DFT results

According to PET-OMat-S (machine-learned potential), ordered PbTe0.5S0.5 [P4/mmm, #123] has an energy of mixing from PbS and PbTe in the Fm-3m structure of 76.82 meV/atom.
According to LDA, the (010) surface of Pt3S2Se4 [Cm] (7.4 Å film) has a density of states within about 0.2 eV of the Fermi level of 0.518 states/eV per atom.
At the r2SCAN level, the point defect W(Nb) in Hf2N6NbTa3 [P-6m2, #187] (sublattice concentration 1/4) shows a density of states within about 0.4 eV of the Fermi level of 0.269 states/eV per atom.
According to HSE06@PBE, the (11-20) surface of CdZnSe2 [P3m1] (4.2 Å film) has a theoretical band gap of 3.22 eV. In the lab, bulk CdZnSe2 (alloy, F-43m) shows a band gap of 2.1 eV (experimental value quoted from Adachi's 2009 compilation).
According to PBE, AlCdInO4 [R3m, #160] has an elastic Debye temperature of 369.4 K.
At the r2SCAN+rVV10 level, a free-standing 2D crystal of tungstenite (tungsten disulfide) [P63/mmc, #194] (1 monolayer) shows an electron affinity of 3.95 eV. Measurements on WS2 (R3m) find an electron affinity of 3.62 eV (film, 1 layer, inverse photoemission with UPS).
According to PBEsol, OSTi2 [Imm2, #44] (remark: without LO-TO splitting) has a highest zone-center phonon frequency of 484 cm⁻¹.
At the LAK level, the neutral point defect Cu(i) in ordered Si0.5Ge0.5 [Cm, #8] (30-atom simulation cell, Si-rich chemical potentials) (remark: doubtful: it includes the strain energy of another functional's geometry) shows a formation energy of 2.24 eV.
According to optB88-vdW, the (1 0 0) face of ordered Zr0.5Ti0.5Si [Pmn21, #31] (7.5 Å thin film) has a work function of 3.97 eV.
At the optB88-vdW level, the neutral point defect H(i) in germanium nitride [P31c, #159] (supercell of 28 atoms) shows a theoretical widest gap near the Fermi level of 1.866 eV and a theoretical gap between filled and empty levels of 0.000 eV.
According to PBE, monoclinic zirconia [P21/c, #14] has a lattice constant a of 5.190 Å, a lattice constant b of 5.242 Å, a lattice constant c of 5.378 Å and a β of the conventional cell of 99.68 °. Experimentally, it has a = 5.147, b = 5.204, c = 5.313 Å (X-ray powder diffraction, on the paper's own axes).
At the MACE-MPA-0 (machine-learned potential) level, CoNiB [Fmmm] shows a bulk modulus of 242 GPa.
At the PBEsol level, the neutral point defect H(i) in marcasite iron disulfide (48-atom simulation cell, Fe-rich chemical potentials) shows a formation energy of 1.77 eV.
At the LDA level, a neutral Co vacancy in CoNiSi4 [R-3m] (24-atom cell) shows a density of states within about 0.4 eV of the Fermi level of 0.258 states/eV per atom.
At the HSE06@PBE level, the (010) surface of RbAgHfTe3 [P21/m] (8.3 Å film) shows a theoretical smallest direct gap of 2.012 eV.
At the LDA level, sodium selenide [I4/mmm, #139] shows a bulk modulus of 28 GPa.